Mg$_{2}$Cu$_{3}$SbO$_{6}$ (space group R$\bar{3}$c) (-0.8% biaxial strain in the (10-10) plane) was studied in DFT-r2SCAN, where its length of lattice vector a equals 5.354 Å, its c-axis lattice parameter equals 34.18 Å, its crystallographic density D$_{x}$ equals 5.404 g/cm³, its mean nearest-neighbour distance equals 1.885 Å, its shortest Cu–neighbor distance in the first coordination shell equals 1.834 Å and its distance from Cu to its farthest first-shell neighbor equals 1.834 Å. Experiment gives unstrained Mg2Cu3SbO6 (R-3c) a = 5.344, c = 34.327 Å.
Within HSE06@PBE, 2H-LiTaS$_{2}$ (space group P6$_{3}$/mmc) (-1% uniaxial strain along [1-100]) is found to have a theoretical lowest direct band-gap energy E$_{dir}$ of 2.062 eV.
Within DFT-PBEsol, KO$_{3}$Br (space group P2$_{1}$/m) (on the lattice of KO3Cl) is found to have a low-frequency dielectric constant of 5.3. In experiments on unstrained KO3Br (R3m), the static permittivity is 7.3 (295 K, dielectric measurement at 2 MHz).
ordered In$_{0.5}$Ga$_{0.5}$Se$_{0.25}$Te$_{0.75}$ (space group R3m) was studied in SevenNet-l3i5 (machine-learned potential), where its bulk modulus B equals 41 GPa.
Within DFT-PBEsol, Ca$_{2}$GeS$_{3}$ (space group C2/c) (remark: without LO-TO splitting) is found to have a highest optical phonon frequency at Γ of 267 cm⁻¹.
Within DFT (LDA), a sheet of InSiTe3 (remark: doubtful) is found to have a direction-averaged hole mass m$_{h}$ (harmonic mean) of 0.281 m_0.
Within DFT-HSE06, CoAgAl (space group P3m1) is found to have a net magnetic moment μ of 0.70 μB per atom.
Within MACE-MPA-0 (machine-learned potential), HgCd2S2Se (space group I4mm) is found to have an enthalpy of formation of -0.32 eV atom⁻¹.